Simulation summary

O3-NaVO2, +3% biaxial strain parallel to (001) / r2SCAN (remark: not the ground state) / largest atomic spin magnetic moment 1.858 μ_B [experiment: unstrained NaVO2 (C2/m): ordered moment 0.98 μB (powder, for V)]